Simulation summary

| Compound | Space group | Case | Functional | Remark | Theoretical minimum direct energy gap [eV] | observed |
|---|---|---|---|---|---|---|
| SrMn2As2 | P-3m1 | - | RPBE | - | 0.82 | - |
| scheelite strontium tungsten oxide | - | on the r2SCAN structure | PBE0 | - | 6.85 | - |
| Ba2YInTe5 | Cmc2_1, orthorhombic | on the r2SCAN+rVV10 structure | r²SCAN0 | - | 2.24 | band gap = 1.36 eV (powder, diffuse reflectance) |
| cubanite (CuFe2S3) | Pnma, orthorhombic | - | r²SCAN0 | - | 2.90 | - |
| BiCdO2Cl | P2_1/m, monoclinic | - | vdW-DF3-opt2 | - | 3.08 | - |
| Fe2BP3O12 | P6_3/m, hexagonal | - | B3LYP | - | 4.08 | - |
| carobbiite (potassium fluoride) | - | on the r2SCAN structure | G₀W₀@r²SCAN | - | 10.62 | band gap = 10.8 eV |
| zinc aluminate spinel | - | - | r²SCAN+D3 | - | 4.84 | - |
| BaTiSi3O9 | P-6c2 | - | PBE0 | - | 5.88 | - |
| KInS2 | C2/c, monoclinic | - | vdW-DF2 | - | 1.64 | - |
| CeRu4P12 | Im-3, cubic | - | RPBE | - | 0.16 | band gap = 0.09 eV (filled skutterudite, resistivity) |
| BiTeCl (bismuth tellurium chloride) | P6_3mc, hexagonal | - | DFT-HSE06 | - | 2.17 | band gap = 0.7 eV (polar hexagonal layered, optical spectroscopy) |
| alpha-beryllium dichloride | - | - | MS2 | - | 7.37 | - |
| cubic scandium sesquioxide | Ia-3, cubic | - | HSEsol | - | 5.69 | band gap = 5.7 eV |
| Hg7InS6Cl5 | P-1 | on the r2SCAN+rVV10 structure | an optimally tuned hybrid with spin-orbit coupling | - | 2.95 | - |
| BeAlSiO4(OH) | P2_1/c, monoclinic | - | PBE0 | - | 8.43 | - |
| lillianite Pb3Bi2S6 | - | - | r²SCAN+D3 | - | 0.94 | - |
| HoFeO3 | Pnma | - | r²SCAN0 | 4f levels left out | 5.14 | band gap = 2.07 eV (orthorhombic GdFeO3-type perovskite, powder, 300 K, UV-Vis-NIR absorption) |
| defect stannite HgIn2Te4 | - | on the r2SCAN+rVV10 structure | G₀W₀@PBE | - | 1.12 | band gap = 0.9 eV (defect stannite, single crystal, 300 K, direct, E perpendicular to c, electroreflectance) |
| CsYTe3O8 | R-3, rhombohedral | on the r2SCAN structure | r²SCANh | - | 4.62 | - |
| antifluorite dipotassium monosulfide | - | on the r2SCAN+rVV10 structure | G₀W₀@r²SCAN | - | 4.53 | - |
| SrHfO3 (strontium hafnium oxide) | Pnma, orthorhombic | - | optB88-vdW | - | 4.25 | SrHfO3 (Pnma): band gap = 6.1 eV (film, spectroscopic ellipsometry) |
| Ba2YInSe5 | Cmc2_1, orthorhombic | - | DFT-HSE06 | - | 2.11 | band gap = 2.31 eV (powder, diffuse reflectance) |
| monoclinic sodium metathioantimonite | - | - | r²SCANh | - | 1.72 | NaSbS2 (alloy, Fm-3m): smallest direct gap = 2.0 eV (film, optical absorption) |